CdGa4Sb4Se in R3m / HSE06 with spin-orbit coupling / single-axis share of the spin texture at the conduction band minimum in HSE06: 50 % / CBM spin splitting (HSE06): 0.000 meV / HSE06 band-gap energy (SOC included): 0.33 eV / HSE06 spin-splitting energy ΔE at the VBM: 0.000 meV / VBM k-linear spin-splitting strength (HSE06+SOC): 0.01 eV Å / HSE06 linear spin-splitting constant α_CBM: 0.24 eV Å
CuAu-I Ga0.5Al0.5As / HSE06 with spin-orbit coupling / single-axis share of the spin texture at the conduction band minimum in HSE06: 55 % / CBM spin splitting (HSE06): 0.000 meV / HSE06 band-gap energy (SOC included): 1.77 eV / HSE06 spin-splitting energy ΔE at the VBM: 0.000 meV / spin-orbit split-off energy ΔSO (HSE06): 0.342 eV / VBM k-linear spin-splitting strength (HSE06+SOC): 0.005 eV Å
Ga3AsTeSe2 in Cm / HSE06 with spin-orbit coupling / single-axis share of the spin texture at the conduction band minimum in HSE06: 69 % / CBM spin splitting (HSE06): 0.000 meV / HSE06 band-gap energy (SOC included): 0.74 eV / fraction of the valence-band-edge spin texture along a single axis (HSE06): 96 % / HSE06 spin-splitting energy ΔE at the VBM: 0.000 meV / VBM k-linear spin-splitting strength (HSE06+SOC): 0.36 eV Å
Bi3InSe6 in R3m / HSE06 with spin-orbit coupling / single-axis share of the spin texture at the conduction band minimum in HSE06: 50 % / CBM spin splitting (HSE06): 112 meV / HSE06 band-gap energy (SOC included): 0.15 eV / fraction of the valence-band-edge spin texture along a single axis (HSE06): 50 % / HSE06 spin-splitting energy ΔE at the VBM: 98 meV / VBM k-linear spin-splitting strength (HSE06+SOC): 1.89 eV Å [measured: Bi1.5In0.5Se3 (alloy, R-3m): band gap = 0.6 eV (film, optical)]